DFT results

GGA-PBEsol run on stannite-type Cu2HgSnSe4 finished: reflectance at 589 nm = 31.32 %, refractive index at 589 nm = 2.917, extinction coefficient at 589 nm = 1.283, refractive index at 193 nm = 1.848, extinction coefficient at 193 nm = 1.958
r²SCAN run on TaNbPd (P4/nmm) finished: reflectance at 589 nm = 57.07 %, refractive index at 589 nm = 3.839, extinction coefficient at 589 nm = 3.515, refractive index at 193 nm = 1.229, extinction coefficient at 193 nm = 2.770
AM05 run on TaFeGa5 (P4/mmm) finished: reflectance at 589 nm = 52.45 %, refractive index at 589 nm = 3.308, extinction coefficient at 589 nm = 3.045, refractive index at 193 nm = 1.253, extinction coefficient at 193 nm = 3.068
GGA-PBEsol run on Ti3FeRh2 (P4/mmm) finished: reflectance at 589 nm = 54.40 %, extinction coefficient at 589 nm = 3.211, refractive index at 193 nm = 0.827
optB88-vdW run on CaAgSb (Pnma), biaxial ε∥ = +1.5%, (001) plane finished: reflectance at 589 nm = 49.12 %, refractive index at 589 nm = 4.689, extinction coefficient at 589 nm = 2.120, refractive index at 193 nm = 1.229, extinction coefficient at 193 nm = 1.781
r²SCAN run on Pb2FeTaO6 (P4/mmm), -1.2% biaxial strain in the (110) plane (remark: not the ground state) finished: reflectance at 589 nm = 22.46 %, refractive index at 589 nm = 2.801, extinction coefficient at 589 nm = 0.041, refractive index at 193 nm = 2.119, extinction coefficient at 193 nm = 1.927
HSE run on K2H4CoSe2O10 (P-1) finished: reflectance at 589 nm = 5.828 %, refractive index at 589 nm = 1.637, extinction coefficient at 589 nm = 0.000, refractive index at 193 nm = 1.863, extinction coefficient at 193 nm = 0.109
G0W0+BSE run on tetragonal BiOBr (P4/nmm), biaxial ε∥ = -1.5%, (001) plane finished: reflectance at 589 nm = 20.19 %, refractive index at 589 nm = 2.632 [experiment: BiOBr (layered BiOBr, P4/nmm): refractive index 2.2 (nanostructure, at 1550 nm, in the basal plane, spectral ellipsometry)]
r2SCAN-L run on MgAl2O4 spinel (Fd-3m), uniaxial strain ε = +1.5% along [111] finished: reflectance at 589 nm = 7.016 %, refractive index at 589 nm = 1.721, extinction coefficient at 589 nm = 0.000, refractive index at 193 nm = 1.966, extinction coefficient at 193 nm = 0.170 [experiment: unstrained MgAl2O4 (spinel, Fd-3m): refractive index 1.715 (typical value, natural gem)]
GGA-PBEsol run on V5Ru4Ni (P4/mmm) finished: reflectance at 589 nm = 65.89 %, refractive index at 589 nm = 4.677, extinction coefficient at 589 nm = 4.756, refractive index at 193 nm = 0.785, extinction coefficient at 193 nm = 2.662
GGA-PBEsol run on RbFeO6I (P312), external pressure of 5 GPa (remark: doubtful: two programs disagree under PBEsol) finished: reflectance at 589 nm = 25.24 %, extinction coefficient at 589 nm = 0.304, refractive index at 193 nm = 1.531, extinction coefficient at 193 nm = 0.957
LAK run on AuBiOS (Cmme) finished: reflectance at 589 nm = 32.55 %, refractive index at 589 nm = 3.549, extinction coefficient at 589 nm = 0.594, refractive index at 193 nm = 1.715, extinction coefficient at 193 nm = 2.275
r²SCAN run on Nb4O5 (P4_2/nmc) finished: reflectance at 589 nm = 42.02 %, refractive index at 589 nm = 4.314, refractive index at 193 nm = 1.779, extinction coefficient at 193 nm = 1.220
GGA-PBEsol run on Ru6Al4SiGe (C2/m) finished: reflectance at 589 nm = 31.89 %, refractive index at 589 nm = 2.754, extinction coefficient at 589 nm = 1.442, refractive index at 193 nm = 2.851, extinction coefficient at 193 nm = 1.554
vdW-DF2 run on Cu2HgSnTe4 (I-4) finished: reflectance at 589 nm = 37.41 %, refractive index at 589 nm = 3.242, extinction coefficient at 589 nm = 1.651, refractive index at 193 nm = 1.281, extinction coefficient at 193 nm = 2.118
r²SCAN run on WRu2Ni3Al4 (P4mm) finished: reflectance at 589 nm = 47.65 %, refractive index at 589 nm = 2.996, extinction coefficient at 589 nm = 2.631, refractive index at 193 nm = 1.787, extinction coefficient at 193 nm = 2.171
HSE06+BSE run on Ruddlesden-Popper Ba2ZrO4 (I4/mmm), +3% uniaxial strain along [001], other dimensions held finished: reflectance at 589 nm = 13.56 %, refractive index at 589 nm = 2.166
r²SCAN run on NbAl3 (Pm-3m) finished: reflectance at 589 nm = 58.28 %, refractive index at 589 nm = 1.988, extinction coefficient at 589 nm = 3.183, refractive index at 193 nm = 1.752, extinction coefficient at 193 nm = 3.280
G0W0+BSE run on Sr2HfTiO6 (P4/mmm), at 7.5 GPa finished: reflectance at 589 nm = 14.27 %, refractive index at 589 nm = 2.214
r²SCAN run on NiAs-type ScTe (P6_3/mmc), biaxial ε∥ = -1%, (10-10) plane finished: reflectance at 589 nm = 21.26 %, refractive index at 589 nm = 1.783, extinction coefficient at 589 nm = 1.146, refractive index at 193 nm = 1.994, extinction coefficient at 193 nm = 2.316
GGA-PBEsol run on inverse perovskite Sr3GeO (Pnma), external pressure of 2 GPa finished: reflectance at 589 nm = 44.44 %, refractive index at 589 nm = 3.669, extinction coefficient at 589 nm = 2.148, refractive index at 193 nm = 1.224, extinction coefficient at 193 nm = 1.295
GGA-PBEsol run on Sr2VPtO6 (Fm-3m) finished: reflectance at 589 nm = 38.17 %, refractive index at 589 nm = 1.881, extinction coefficient at 589 nm = 1.967, refractive index at 193 nm = 1.746, extinction coefficient at 193 nm = 1.037
r²SCAN run on MgPd3Cu2 (P-3m1), biaxial ε∥ = +1.5%, (10-10) plane finished: reflectance at 589 nm = 62.41 %, refractive index at 589 nm = 2.308, extinction coefficient at 589 nm = 3.690, refractive index at 193 nm = 0.980, extinction coefficient at 193 nm = 1.445
v2-sregTM run on NbMo2CrN4 (P3m1) finished: reflectance at 589 nm = 55.84 %, refractive index at 589 nm = 2.726, extinction coefficient at 589 nm = 3.287, refractive index at 193 nm = 2.334, extinction coefficient at 193 nm = 1.730
r2SCAN+rVV10 run on PbNbO3 (Pm-3m) finished: reflectance at 589 nm = 39.95 %, refractive index at 589 nm = 0.415, extinction coefficient at 589 nm = 0.873, refractive index at 193 nm = 2.069, extinction coefficient at 193 nm = 1.374
r²SCAN run on Ti5Rh4Al (P4/mmm) finished: reflectance at 589 nm = 46.62 %, refractive index at 589 nm = 3.232, extinction coefficient at 589 nm = 2.512, refractive index at 193 nm = 1.095, extinction coefficient at 193 nm = 2.362
MGGAC run on Cs2Eu2PAs (P4mm) finished: reflectance at 589 nm = 18.75 %, refractive index at 589 nm = 2.508, extinction coefficient at 589 nm = 0.201, refractive index at 193 nm = 1.155, extinction coefficient at 193 nm = 1.252
r2SCAN+rVV10 run on A7 P (R-3m), -3% biaxial strain in the (0001) plane, other dimensions held finished: reflectance at 589 nm = 60.15 %, refractive index at 589 nm = 4.693, extinction coefficient at 589 nm = 3.834, refractive index at 193 nm = 1.476, extinction coefficient at 193 nm = 3.345 [experiment: unstrained P (white (yellow), I-43m): refractive index 2.144]
r²SCAN run on Ti2Ru2In (P4/mbm), in the Ti2Ni2In lattice finished: reflectance at 589 nm = 63.22 %, extinction coefficient at 589 nm = 4.140, refractive index at 193 nm = 1.072
AK13 run on L12 Pd3Sn (Pm-3m), biaxial ε∥ = -3%, (111) plane finished: reflectance at 589 nm = 69.11 %, refractive index at 589 nm = 2.866, extinction coefficient at 589 nm = 4.709, refractive index at 193 nm = 1.408, extinction coefficient at 193 nm = 1.688
GGA-PBEsol run on W2CoNiAl4 (P4/mmm) finished: reflectance at 589 nm = 63.97 %, refractive index at 589 nm = 3.277, extinction coefficient at 589 nm = 4.253, refractive index at 193 nm = 2.180, extinction coefficient at 193 nm = 2.213
rVV10 run on Nb2MoGe2Si4 (C2), at 6 GPa finished: reflectance at 589 nm = 54.80 %, refractive index at 589 nm = 5.221, extinction coefficient at 589 nm = 2.739, refractive index at 193 nm = 1.817, extinction coefficient at 193 nm = 3.622